Calculated properties

According to r²SCAN, ScCuSi (P$\bar{6}$2m) has a mean atomic volume of 15.4 Å3/atom.
At the r²SCAN level, BaZrWN$_4$ (Pna2$_1$) shows a calculated band gap E$_g$ of 2.59 eV.
According to r²SCAN, HfNbSi$_2$ (P4/mbm) has a net magnetization of 0.00 μB per atom.
According to r²SCAN, ZnAl$_2$Se$_4$ (zinc aluminum selenide) (I4$_1$22) has a mean atomic volume of 26.7 Å3/atom. Experimentally, ZnAl2Se4 (I-4) has a volume of 23.58 Å³/atom (diffraction).
According to r²SCAN, AgRuTaO$_5$ (P2$_1$/c) has a mean atomic volume of 11.8 Å3/atom.
At the revTPSS level, ScNbFe2CoSi (Cmc21) shows a largest site-resolved magnetic moment of 1.65 μB, a μ_0M_s of 0.00 T, a modulus of the electron spin polarization P(E$_F$) of 0.00 % and an energy of the lowest non-ferromagnetic order relative to the ferromagnetic state of -12 meV per magnetic atom.
At the r²SCAN+rVV10 level, PdCrSe3 (P-31m) (remark: the magnetic order is undecided) shows a net magnetization of 0.10 μB per atom.
According to GGA-PBEsol, the (221) surface of Mg2Pt2H (Cmce) has a work function of 4.33 eV.